HSE06 hybrid DFT run on rhombohedral BiFeO3 finished: calculated largest Eg near the Fermi energy = 3.380 eV, calculated HOMO-LUMO gap = 3.380 eV, maximum local spin moment = 4.128 μ_B [lab value: ordered moment 3.75 μB (R3c, for Fe)]
PBEsol+D3(BJ) run on BPS4 in I-4, Ge substituting for B, 1 in 5 finished: calculated largest Eg near the Fermi energy = 1.682 eV, calculated HOMO-LUMO gap = 0.097 eV [lab value: undoped BPS4 (alloy, Ibam): band gap 3.3 eV (UV-vis-NIR spectroscopy)]
HSE06 hybrid DFT run on Pb6Zr3Ti3O17Cl in #8 finished: calculated largest Eg near the Fermi energy = 3.466 eV, calculated HOMO-LUMO gap = 0.000 eV
PBE0@PBE run on gahnite (ZnAl2O4) finished: calculated largest Eg near the Fermi energy = 6.706 eV, calculated HOMO-LUMO gap = 6.706 eV
PBE+D3(BJ) run on HfSnS4 in #164, neutral S-site vacancy (V(S)) (next to 3 Sn), 24-atom cell finished: calculated largest Eg near the Fermi energy = 0.533 eV, calculated HOMO-LUMO gap = 0.533 eV
DFT (PBEsol) run on GeSi3 in P3m1 finished: calculated largest Eg near the Fermi energy = 0.519 eV, calculated HOMO-LUMO gap = 0.519 eV
HSE06 hybrid DFT run on Y9Sc2InN12 in #12, neutral Sc on the Y site (Sc(Y)) (site 3 of 4), 24-atom cell finished: calculated largest Eg near the Fermi energy = 1.468 eV, calculated HOMO-LUMO gap = 1.468 eV
HSEsol run on MgZnO2 in R-3m, under -3% of biaxial strain in the (0001) plane ({111} on the underlying cubic axes) finished: calculated largest Eg near the Fermi energy = 4.557 eV, calculated HOMO-LUMO gap = 4.557 eV [lab value: Mg0.5Zn0.5O (alloy): band gap 4.5 eV (film, metastable solid solution)]
optB88-vdW run on ordered Hf0.5Ti0.5O2 in #18, Ti-site Ga (Ga(Ti)), 1 in 4 finished: calculated largest Eg near the Fermi energy = 2.676 eV, calculated HOMO-LUMO gap = 0.000 eV [lab value: Hf0.5Ti0.5O2 (orthorhombic, Pbcn): optical gap 3.42 eV (film, as deposited, indirect allowed transition, XPS Hf:Ti 0.48:0.52, optical absorption)]
HSE06 hybrid DFT run on GaSc5N6 in #187, neutral Sc-site vacancy (V(Sc)) (site 2 of 3), 36-atom cell (remark: doubtful: the moment doesn't fit the electron count, so bands are partly filled on this k-mesh) finished: calculated largest Eg near the Fermi energy = 1.537 eV, calculated HOMO-LUMO gap = 0.000 eV, total magnetic moment per cell = 2.5 μ_B, maximum local spin moment = 0.441 μ_B
HSE06 hybrid DFT run on wurtzite MgTe, neutral interstitial Li atom (Li(i)), 36-atom cell finished: calculated largest Eg near the Fermi energy = 2.733 eV, calculated HOMO-LUMO gap = 0.000 eV, maximum local spin moment = 0.042 μ_B [lab value: undoped MgTe (β, wurtzite, P63mc): band gap 3.49 eV (direct)]
DFT (PBE) run on HgZnSeTe in #160, Zn-site Ga (Ga(Zn)), 1 in 7 (remark: doubtful: the moment doesn't fit the electron count, so bands are partly filled on this k-mesh) finished: calculated largest Eg near the Fermi energy = 0.330 eV, calculated HOMO-LUMO gap = 0.000 eV
r2SCAN+rVV10 run on CuCrS2 in #160, Cr-site Ni (Ni(Cr)), 1 in 7 (remark: doubtful: the moment doesn't fit the electron count, so bands are partly filled on this k-mesh) finished: calculated largest Eg near the Fermi energy = 0.744 eV, calculated HOMO-LUMO gap = 0.000 eV [lab value: CuCrS2 (R3m): band gap 0.83 eV (nanostructure, UV-vis-NIR absorption)]
HSE06@PBE run on BaAl2Si2O8 in P-3 finished: calculated largest Eg near the Fermi energy = 6.733 eV, calculated HOMO-LUMO gap = 6.733 eV
DFT-LDA run on BaH2 in #225 finished: calculated largest Eg near the Fermi energy = 0.790 eV, calculated HOMO-LUMO gap = 0.790 eV
HSE06 hybrid DFT run on ordered Sc0.75Al0.25N in #47, neutral Sc on the Al site (Sc(Al)), under +0.75% of biaxial strain in the (100) plane ({110} on the underlying cubic axes), 32-atom cell finished: calculated largest Eg near the Fermi energy = 1.213 eV, calculated HOMO-LUMO gap = 1.213 eV
r2SCAN meta-GGA run on InGaZnO4 in #160 finished: calculated largest Eg near the Fermi energy = 1.739 eV, calculated HOMO-LUMO gap = 1.739 eV [lab value: InGaZnO4 (R-3m): band gap 3.5 eV (single crystal)]
r2SCAN+rVV10 run on GaAl5P6 in #21, P-site Se (Se(P)) (next to 4 Al), 1 in 12 finished: calculated largest Eg near the Fermi energy = 1.778 eV, calculated HOMO-LUMO gap = 0.000 eV
PBE0@PBE run on cristobalite-type BAsO4, neutral O-site vacancy (V(O)), 30-atom cell finished: calculated largest Eg near the Fermi energy = 5.790 eV, calculated HOMO-LUMO gap = 5.790 eV
HSE06 hybrid DFT run on TaVO5 in #62, Ta-site Mo (Mo(Ta)), 1 in 4 finished: calculated largest Eg near the Fermi energy = 2.244 eV, calculated HOMO-LUMO gap = 0.000 eV
HSE06@PBE run on Al2PAs in P3m1, N substituting for P (site 1 of 3), 1 in 12 finished: calculated largest Eg near the Fermi energy = 1.297 eV, calculated HOMO-LUMO gap = 1.297 eV
DFT-LDA run on Ge2SiN4 in Imma finished: calculated largest Eg near the Fermi energy = 2.249 eV, calculated HOMO-LUMO gap = 2.249 eV
HSE03 run on Ba2ZrSnO6 in Fm-3m finished: calculated largest Eg near the Fermi energy = 5.591 eV, calculated HOMO-LUMO gap = 5.591 eV [lab value: BaZr0.5Sn0.5O3 (alloy, Pm-3m): band gap 4.2 eV (UV-vis diffuse reflectance at room temperature)]
HSE06@PBE run on Bi2Te2Se in #166, neutral Te-site vacancy (V(Te)), 35-atom cell finished: calculated largest Eg near the Fermi energy = 0.689 eV, calculated HOMO-LUMO gap = 0.689 eV [lab value: undoped Bi2Te2Se (R-3m): band gap 0.3 eV]